{"compound": "orthorhombic PtSi", "method": "r2SCAN+rVV10", "lattice constant a [angstrom]": 5.596, "cell length b [angstrom]": 3.601, "unit-cell edge length c [angstrom]": 5.935, "experimental value": "a = 5.595, b = 3.603, c = 5.932 Å (diffraction, on the paper's own axes)"}
{"compound": "YInO3", "space_group": "P63cm", "method": "r2SCAN+D3", "atomic volume [Å3/atom]": 13.9, "experimental value": "volume = 13.86 Å³/atom (diffraction)"}
{"compound": "Cd₄I₃P₂", "space_group": "Pbca", "method": "revPBE+D3", "lattice constant a [angstrom]": 12.537, "cell length b [angstrom]": 12.804, "unit-cell edge length c [angstrom]": 12.610, "experimental value": "a = 12.654, b = 12.89, c = 12.725 Å (diffraction, on the paper's own axes)"}
{"compound": "P₂S₈Zn₃", "space_group": "P4̄n2", "method": "hybrid DFT (HSE06)", "heat of formation [eV/atom]": -0.55}
{"compound": "Li₂SO₄·H₂O", "space_group": "P2₁", "method": "PBE0", "static εr": 5.0, "experimental value": "static permittivity = 6.5 (298 K, component 33)"}
{"compound": "alpha-P₂Zn₃", "method": "vdW-DF-cx", "heat of formation [eV/atom]": -0.16, "experimental value": "formation enthalpy = -160 kJ/mol (298 K, thermochemical tables)"}
{"compound": "Rb3Ti3O(PO4)3(P2O7)", "space_group": "Pca21", "method": "HSE06+D3", "atomic volume [Å3/atom]": 13.5}
{"compound": "OTeTh", "space_group": "P4/nmm", "method": "DFT (LDA)", "lattice constant a [angstrom]": 4.079, "unit-cell edge length c [angstrom]": 7.433, "experimental value": "a = 4.11, c = 7.52 Å"}